* Zr₂MnZn₃ [R3̄m]: r2SCAN largest spin moment within a sphere 3.63 μB
* La₃Al₂CrO₉ [P3̄m1]: r2SCAN+U largest spin moment within a sphere 2.34 μB
* Ni2IrAu [P4/mmm]: r2SCAN largest spin moment within a sphere 0.70 μB
* SnRuSbO6 [P42nm]: r2SCAN largest spin moment within a sphere 0.64 μB, best other order less best altermagnet -1.6 meV per magnetic atom
* Hf₄Fe₂Sn₅ [P2/m]: r2SCAN largest spin moment within a sphere 1.58 μB
* CaYSc [C2/m]: r2SCAN largest spin moment within a sphere 0.22 μB
* CsFe₂As₂ [I4/mmm]: r2SCAN largest spin moment within a sphere 2.97 μB
* K₄NaCu₃F₁₂ [Im3̄m]: r2SCAN largest spin moment within a sphere 1.04 μB
* Mn5Co [C2/m]: r2SCAN largest spin moment within a sphere 3.69 μB
* BaCrSbO₆ [P312]: r2SCAN+U largest spin moment within a sphere 1.02 μB
* Ba₂MgPuO₆ [Fm3̄m]: r2SCAN+U largest spin moment within a sphere 2.10 μB
* Hg₃USe₂F₆ [C2/m]: r2SCAN+rVV10 largest spin moment within a sphere 0.87 μB
* W₂OF₈ [P1]: r2SCAN+U+rVV10 largest spin moment within a sphere 0.34 μB
* LiNbO3-type FeScO₃ [R3c]: r2SCAN+U largest spin moment within a sphere 3.91 μB, mean spin splitting in the top 1 eV of filled states 0.028 eV, mean spin splitting in the bottom 1 eV of empty states 0.014 eV, best other order less best altermagnet 53 meV per magnetic atom; vs experimental value: ordered moment 3.71 μB (for Fe, 5 K, neutron powder diffraction)
* Ti4VS8 [C2/m]: r2SCAN largest spin moment within a sphere 1.97 μB
* NaFeTaSe₃ [P2₁/m]: r2SCAN largest spin moment within a sphere 2.73 μB
* Fr₂CrS₂ [Ibam]: r2SCAN+rVV10 largest spin moment within a sphere 3.19 μB
* CsBaCoF₆ [Imma]: r2SCAN+U largest spin moment within a sphere 3.13 μB, mean spin splitting in the top 1 eV of filled states 0.015 eV, mean spin splitting in the bottom 1 eV of empty states 0.007 eV, best other order less best altermagnet 0.5 meV per magnetic atom
* VPd₆Au [P4/mmm]: r2SCAN largest spin moment within a sphere 1.30 μB
* Sr₂InUS₆ [R3]: r2SCAN+rVV10 largest spin moment within a sphere 1.18 μB
* lizardite-type Co₃Si₂O₅(OH)₄ [P31m]: r2SCAN+U+rVV10 largest spin moment within a sphere 2.60 μB
* double perovskite Ba₂CaIrO₆: r2SCAN largest spin moment within a sphere 1.14 μB
* ZnIrTaO₆ [P4₂nm]: r2SCAN largest spin moment within a sphere 0.75 μB, best other order less best altermagnet -30 meV per magnetic atom
* MnMoN2 [P63/mmc]: r2SCAN largest spin moment within a sphere 3.92 μB, best other order less best altermagnet -148 meV per magnetic atom
* CaMnIn₄O₈ [R3m]: r2SCAN+U largest spin moment within a sphere 4.22 μB
* LiFe2Cl6 [C2]: r2SCAN+U+rVV10 largest spin moment within a sphere 3.88 μB, mean spin splitting in the top 1 eV of filled states 0.017 eV, mean spin splitting in the bottom 1 eV of empty states 0.005 eV, best other order less best altermagnet 0.1 meV per magnetic atom
* Zr2CoAu [Amm2]: r2SCAN largest spin moment within a sphere 1.25 μB
* FeZrTaO₆ [P4₂nm]: r2SCAN+U largest spin moment within a sphere 4.05 μB, best other order less best altermagnet -6.7 meV per magnetic atom
* SrAcCuO₄ [Cmcm]: r2SCAN largest spin moment within a sphere 0.75 μB
* VMo₂CoP₄ [P3̄m1]: r2SCAN largest spin moment within a sphere 0.87 μB
* MnGa₂I₆Cl₂ [C2/m]: r2SCAN+U+rVV10 largest spin moment within a sphere 4.51 μB
* LiGdNiSn [F4̄3m]: r2SCAN largest spin moment within a sphere 7.09 μB